DFT results

| Compound | Space group | experiment | Theory | Remark | Formation energy [eV per atom] |
|---|---|---|---|---|---|
| LaMnSbO6 | P312 | - | PBEsol | - | -2.22 |
| NiPd | R-3m | - | HSE06 | doubtful | -0.13 |
| La4Ga2Al4SnGe | Imm2 | - | r2SCAN | - | -0.72 |
| TaMo3Ru4Au4 | Imm2 | - | r2SCAN | - | 0.13 |
| CaLaS2 | R-3m | - | PBEsol | - | -2.19 |
| Lu3S2 | R-3m | - | HSE06 | - | -1.65 |
| dicalcium silicide | Fm-3m | Ca2Si (Pnma): formation enthalpy -168 kJ/mol (powder, 298 K, Knudsen effusion mass spectrometry and microbalance) | PBEsol | - | -0.46 |
| LaPt2Au | P4/mmm | - | PBEsol | - | -0.72 |